Computed values

Task: estimate the r2SCAN+U result for monoclinic MnSbO<sub>2</sub>F (Cc).
Answer: volume 15 Å³/atom

Task: estimate the GGA-PBE result for cubic Gd<sub>4</sub>Ir<sub>7</sub>Si<sub>6</sub> (Im-3m).
Answer: volume 17 Å³/atom

Q: What does r2SCAN+U give for Co2(AsO4)Cl (P21/m)?
A: The formation energy is -1.4 eV/atom.

Task: estimate the r2SCAN+rVV10 result for rhombohedral In<sub>4</sub>SnTeSe<sub>4</sub> (R3m).
Answer: formation energy -0.6 eV/atom

Q: What does r²SCAN give for rhombohedral BaSrAsI (R3m)?
A: The magnetic moment is 0.0 μB/atom.

Task: estimate the r2SCAN+rVV10 result for tetragonal ThZrI<sub>8</sub> (I-4).
Answer: formation energy -1.1 eV/atom

Q: What does r²SCAN give for tetragonal Nb<sub>5</sub>Ir<sub>13</sub>Pd<sub>2</sub> (I4/mmm)?
A: The magnetic moment is 0.0 μB/atom.

Task: estimate the r2SCAN+rVV10 result for tetragonal Cs<sub>2</sub>CaTa<sub>2</sub>O<sub>7</sub> (I4/mmm).
Answer: calculated band gap 2.6 eV

Q: What does r2SCAN+rVV10 give for tetragonal UNpSe<sub>5</sub> (P4<sub>2</sub>mc)?
A: The volume is 23 Å³/atom.

Q: What does r²SCAN give for cubic HfPtGa (F-43m)?
A: The volume is 20 Å³/atom.

Task: estimate the r2SCAN+U result for orthorhombic K<sub>2</sub>Co<sub>3</sub>O<sub>5</sub> (Pmmn) (remark: the magnetic order is undecided).
Answer: magnetic moment 0.0 μB/atom

Task: estimate the r²SCAN result for hexagonal Rh<sub>2</sub>TlBi (P-6m2).
Answer: magnetic moment 0.0 μB/atom

Task: estimate the r2SCAN+rVV10 result for CsRb2Bi (Fm-3m).
Answer: bulk modulus 13 GPa

Q: What does the Hubbard-I limit (on PBEsol, with multiplets scaled to measurement) give for cubic Sm<sub>3</sub>SnC (Pm-3m)?
A: The height of the empty 4f level above the Fermi level is 1.48 eV and the valence of the lanthanide in the Hubbard-I limit is 3.

Task: estimate the r²SCAN result for monoclinic Na<sub>3</sub>Fe<sub>2</sub>O<sub>6</sub> (C2).
Answer: density 3.72 g/cm³, energy above competing phases 38 meV/atom and cohesive energy 4.26 eV/atom

Task: estimate the r²SCAN result for monoclinic K<sub>2</sub>MoO<sub>4</sub> (C2/m).
Answer: bulk modulus 33 GPa

Task: estimate the r²SCAN result for orthorhombic Fr<sub>2</sub>Ba<sub>2</sub>SbAs (Pmma).
Answer: density 5.03 g/cm³ and energy above competing phases 24 meV/atom

Q: What does r2SCAN+rVV10 give for CoMnS2 (R3m)?
A: The volume is 19 Å³/atom.

Task: estimate the r²SCAN result for monoclinic Co<sub>2</sub>Mn<sub>3</sub>TiO<sub>8</sub> (C2/m).
Answer: volume 11 Å³/atom

Task: estimate the r²SCAN result for Li2CdGe (P-3m1).
Answer: volume 18 Å³/atom

Q: What does r²SCAN give for orthorhombic Sr<sub>4</sub>CoO<sub>5</sub> (Pmmn)?
A: The calculated band gap is 0.6 eV.

Q: What does GGA-PBE give for rhombohedral K<sub>2</sub>LiAlH<sub>6</sub> (R-3m)?
A: The density is 1.57 g/cm³, the energy above competing phases is -30 meV/atom and the cohesive energy is 2.32 eV/atom.
As measured, it has a density of 1.571 g/cm³.

Q: What does HSE give for rhombohedral TlNdS<sub>2</sub> (R-3m) (remark: 4f levels left out)?
A: The calculated band gap is 2.3 eV.

Q: What does r²SCAN give for tetragonal Hf<sub>2</sub>ZrO<sub>6</sub> (P4<sub>2</sub>/nmc)?
A: The calculated band gap is 4.9 eV.